First-principles data

compound  symmetry  case  theory  calculated E_gap [eV]  experiment
delta-Pd2Al3  -  P = 3 GPa  TM  0.00  -
SrGe2Cl6  C2/m  -  SOGGA  2.71  -
In4NAs2Sb  I-4  -  M05-2X  1.91  -
gallium suboxide  P63mc  -  MS-PBEl  0.00  -
BeCd3STe3  R3m  -  B3LYP  1.55  -
RaNaSF  P4/nmm  -  HISS  4.51  -
YBiV2O8  I-4m2  -  HSE06 hybrid DFT  4.02  Bi0.5Y0.5VO4 (alloy, I41/amd): band gap 2.7 eV (diffuse reflectance onset)
ordered Si0.5Sn0.5  R-3m  [0001] axis strained uniaxially by +1%  r2SCAN meta-GGA  0.00  -
Rb4MgP2  R-3m  at the lattice parameters of Rb4CdP2  r2SCAN meta-GGA  0.74  -
Ta2NbAsN2  Amm2  -  GGA-PBEsol  0.00  -
Zr4N  Pm-3m  -  HSE06 hybrid DFT  0.00  -
Na2CdGeTe2Se2  C2  at the lattice parameters of Ag2CdGeTe2Se2  r2SCAN meta-GGA  1.28  -
Mg2ZnC3N6  C2/m  -  HSE06 hybrid DFT  4.25  -
Ga5AlN2P4  P3m1  (11-20) in-plane biaxial strain of +1.6%, no out-of-plane cell relaxation  DFT-LDA  0.00  -
In3AlAs2Sb2  P3m1  P = 6 GPa  DFT-LDA  0.00  -
Na2HgSe2  I4/mmm  -0.8% biaxial strain parallel to (001)  evGW0@PBEsol  2.66  -
NbNi2  Immm  (001) in-plane biaxial strain of +3.6%, no out-of-plane cell relaxation  GGA-PBEsol  0.00  -
CaZnVO4  Imma  -  HISS  3.64  -
MoAuAl  I4mm  at the lattice parameters of NbAuAl  HSE06 hybrid DFT  0.00  -
Ni2AgCuIn2  P3m1  -2% biaxial strain parallel to (11-20)  EV93  0.00  -
HgInPS  R3m  -  B3LYP  0.98  -
ZrNi2Si2  I4/mmm  [001] axis strained uniaxially by +1.5%  BLYP  0.00  -
Ge2BiSbTe5  Cm  -  HSE06 hybrid DFT  0.33  -
SrAg2PbCl6  R-3  P = 1.5 GPa  HISS  5.02  -
ordered Mg0.4Zn0.6O  Cm  at the lattice parameters of Cd2Zn3O5  HSE06 hybrid DFT  2.86  Mg0.4Zn0.6O (alloy, wurtzite, P63mc): optical gap 4.35 eV (film, 298 K, direct-gap plot, excitonic edge, barrier layer, optical transmittance)
KCuC2  C2/m  -  LC-ωPBE  7.54  -
CuCd2AlS4  I-4  -  r2SCAN+D4  1.38  -
Sc3Zn2Ga  P-3m1  -  HSE06 hybrid DFT  0.00  -
ordered Mg0.5Zn0.5Se  P-4m2  P = 3 GPa  LC-ωPBE  7.75  -
LaPd2In  R-3m  -  TM  0.00  -
Ag2Ru5  I4/mmm  at the lattice parameters of Ag2Cu5  GGA-PBEsol  0.00  -
Cu2GaAlSe4  I-4  -  ωB97X  6.12  CuAl0.5Ga0.5Se2 (alloy): band gap 2.21 eV (single crystal, 10 K, from A exciton series, wavelength-modulated reflectivity)